formula; space group; system; method; remark; result; measured
BiIn2S; R-3m; -; HSE06; doubtful: it relaxed to a cell whose proportions differ from the given one's by over 8%; calculated band gap 0.00 eV; -
Cd2P3SbSi2; C2; -; PBEsol; -; volume 22.8 A^3/atom; -
CsKLuInCl6; R3; -; PBEsol; -; effective mass of electrons 0.89 m_e; -
Al3Ga2InSb6; P3m1; -; r2SCAN; -; volume 30.2 A^3/atom; -
BFe6Si2; P-62m; -; r2SCAN+rVV10; -; magnetic moment per atom 1.48 μB per atom; -
ZrTiSi; Ima2; -; HSE03+SOC; -; electronic density of states near the Fermi level (within about 0.2 eV) 0.400 states/eV per atom; -
Mn2N (dimanganese nitride); P6_3/mmc; -; HSE06; -; bulk modulus K 318 GPa; -
tetragonal yttrium dicarbide; -; -2% uniaxial strain along [110]; r2SCAN; -; "a-axis lattice constant 3.648 angstrom; c-axis length 6.190 angstrom; calculated density 4.553 g/cc; average nearest-neighbor distance ⟨d_NN⟩ 1.678 angstrom; shortest center-to-vertex distance in the Y coordination polyhedron 2.448 angstrom; maximum distance from Y to its first-shell neighbors 2.690 angstrom"; "unstrained YC2 (CaC2 type, I4/mmm): density 4.528 g/cm³; unstrained YC2 (I4/mmm): a = 3.677, c = 6.188 Å (diffraction)"
In3NSb2; I-4m2; -; HSEsol; -; wavenumber of the lowest-lying optical phonon at the Brillouin zone centre (negative if imaginary) 28.53 cm⁻¹; -
O8TiZr3; P-43m; -; r2SCAN; without LO-TO splitting; highest Γ-point phonon frequency 743 cm⁻¹; -
BiTiZn; I4/mmm; +3.6% shear strain between [110] and [001]; PBEsol; -; wavenumber of the lowest-lying optical phonon at the Brillouin zone centre (negative if imaginary) 66.46 cm⁻¹; -
B8CdTa3; P6/mmm; -; SevenNet-0 (machine-learned potential); -; enthalpy of formation -0.46 eV atom⁻¹; -
AgIn2Sn2; P-3m1; -; PET-OMAD-S (machine-learned potential); -; enthalpy of formation 0.06 eV atom⁻¹; -
Au5Cu; P-3m1; -; optPBE-vdW; -; volume 17.4 A^3/atom; -
MgNi2Al; P4/mmm; +2.25% uniaxial strain along [110]; MACE-MPA-0 (machine-learned potential); -; "strain energy 2.661 meV/atom; σ (uniaxial, tension positive) 2.943 GPa"; -
BaIrP2Rh; I-4m2; -; PET-OMat-S (machine-learned potential); -; "G_VRH 43.26 GPa; VRH Young's modulus 111.3 GPa; C11 183.3 GPa; C12 70.90 GPa; C13 50.60 GPa; C33 106.1 GPa"; -
Au2KRb; P4/mmm; -; PBEsol; -; "G_VRH 6.76 GPa; VRH Young's modulus 17.99 GPa; C11 24.12 GPa; C12 12.59 GPa; C13 16.75 GPa; C33 19.43 GPa"; -
NbIrCo; P63/mmc; at 8 GPa; PBEsol; without LO-TO splitting; highest Γ-point phonon frequency 270 cm⁻¹; -
InNTi3; Pm-3m; -; vdW-DF-cx; -; volume 14.4 A^3/atom; -
TeS2; C2; +6.75% shear strain between [001] and [010]; rVV10; doubtful: it relaxed to a cell whose proportions differ from the given one's by over 8%; calculated direct band gap 1.100 eV; -
NbNiSi; P4/nmm; -; PBEsol; -; volume 13.3 A^3/atom; -
AsBePPb; I2_12_12_1; -; r2SCAN; -; "calculated density 6.047 g/cc; average nearest-neighbor distance ⟨d_NN⟩ 2.327 angstrom; a-axis lattice constant 5.596 angstrom; lattice constant b 5.596 angstrom; c-axis length 11.30 angstrom; Pb-site bond length averaged over the 4 nearest neighbours 2.665 angstrom"; -
HgI6RhTl; P312; -; PBEsol; -; effective mass of electrons 0.46 m_e; -
AgAuSn8; C222; -; PET-OMat-S (machine-learned potential); -; volume 26.5 A^3/atom; -
K2CaH3F; Immm; -0.5% biaxial strain in the (001) plane; PBEsol+D4; without LO-TO splitting; highest Γ-point phonon frequency 1318 cm⁻¹; -
LaPdAuAg; R3m; -; LDA; -; "electronic density of states near the Fermi level (within about 0.2 eV) 0.419 states/eV per atom; mean magnitude of the group velocity on the Fermi surface 5.285 10⁵ m/s"; -
PdPtZr4; P4/mmm; -; optB88-vdW; -; electronic density of states near the Fermi level (within about 0.2 eV) 0.619 states/eV per atom; -
LaLi2NaP2; P-3m1; -; PBEsol; doubtful; "one-third of the trace of the high-frequency dielectric tensor 10.91; mean κ_lat (T = 300 K) 3.125 W/m·K; κ_L perpendicular to c at 300 K 3.737 W/m·K; lattice thermal conductivity parallel to c (300 K) 1.900 W/m·K; average lattice thermal conductivity of the isotopically pure crystal at 300 K 3.142 W/m·K; isotropically averaged refractive index n(λ → ∞) 3.303"; -
Ga4NP2Sb; P3m1; +2% uniaxial strain along [1-100], other dimensions held; HISS; -; "electronic density of states near the Fermi level (within about 0.2 eV) 0.069 states/eV per atom; strain energy 2.364 meV/atom; σ (uniaxial, tension positive) 1.344 GPa"; -
AuCu; Pm-3m; -; r2SCAN; -; "calculated density 14.89 g/cc; average nearest-neighbor distance ⟨d_NN⟩ 2.662 angstrom; a-axis lattice constant 3.074 angstrom; Au-site bond length averaged over the 8 nearest neighbours 2.662 angstrom"; AuCu (tetra-auricupride, P4/mmm): density 15.03 g/cm³
ZnInGaSe2STe; P1; -; HISS; -; volume 26.7 A^3/atom; -
Pt3VZn2; P4/mmm; -; rev-vdW-DF2; -; electronic density of states near the Fermi level (within about 0.2 eV) 0.533 states/eV per atom; -